Q: What does LAK give for monoclinic NaFeSn2O6 (sodium iron tin oxide) [C2/c] (-1.6% equibiaxial strain in (001)) (remark: not the ground state)?
A: The total magnetic moment per atom is 0.50 μB/atom.

Task: estimate the DFT (PBEsol) result for monoclinic HfNb2MoN4 (hafnium niobium molybdenum nitride) [P2/m] (+3% equibiaxial strain in (001)).
Answer: V/N 11.1 Å³/atom

Task: estimate the DFT (PBEsol) result for LiNO2 [Imm2].
Answer: volumetric mass density 2.183 g/cm³, ⟨dNN⟩ 1.502 Å, lattice constant a 3.177 Å, unit-cell parameter b 5.073 Å, c lattice constant 4.998 Å and mean distance d_avg of the 7 nearest atoms from the Li site 2.247 Å

Q: What does DFT (PBEsol) give for hR3-CaSi2 (+2.4% equibiaxial strain in (0001))?
A: The DOS within ~0.2 eV of EF is 0.257 states/eV per atom, the mean Fermi speed is 4.243 10⁵ m/s, the energy difference ΔE with respect to the unstrained lattice is 12.15 meV per atom and the average of the two in-plane principal stresses (tension taken as positive) is 3.573 GPa.

Q: What does DFT (PBE) give for monoclinic ordered Ga0.375Al0.625N [Cm] (remark: doubtful: it includes the strain energy of another functional's geometry)?
A: The ΔHf is -1.17 eV atom⁻¹.

Q: What does DFT (PBE) give for orthorhombic BaAuFeAs2 (barium gold iron arsenide) [F222]?
A: The ΔHf is -0.48 eV atom⁻¹.

Task: estimate the DFT-LDA result for Ti2NbVO8 [C2/m].
Answer: DOS within ~0.4 eV of EF 0.402 states/eV per atom, spin polarization near the Fermi level 65.71 % and largest local spin magnetic moment μ_spin 1.204 Bohr magnetons

Task: estimate the PBE+D3(BJ) result for Ga2AlN3 [P3m1] (P3m1 order with 17% unlike pairs) (remark: doubtful: it includes the strain energy of another functional's geometry).
Answer: configurational energy relative to the ordered P3m1 structure containing 33% unlike pairs -1.244 meV per atom

Task: estimate the GFN1-xTB (tight binding) result for tetragonal ordered Ge0.5Si2.5N4 [I-4] (+1.5% equibiaxial strain in (001)).
Answer: electron effective mass 1.10 m₀

Task: estimate the PBE+D3(BJ) result for monoclinic ordered Mg0.5Zn0.5Cl2 [P2/m].
Answer: static k value 7.3

Q: What does DFT (PBEsol) give for CaCu5-type LaCo5 [P6/mmm]?
A: The V/N is 13.8 Å³/atom.
Measurements on LaCo5 (P6/mmm) find a volume of 14.96 Å³/atom (diffraction).

Q: What does PBE+D3(BJ) give for orthorhombic NbWMo2S8 (niobium tungsten molybdenum sulfide) [Pmm2] (-1% equibiaxial strain in (010))?
A: The DOS within ~0.4 eV of EF is 0.232 states/eV per atom, the energy difference ΔE with respect to the unstrained lattice is 3.004 meV per atom and the average of the two in-plane principal stresses (tension taken as positive) is -2.764 GPa.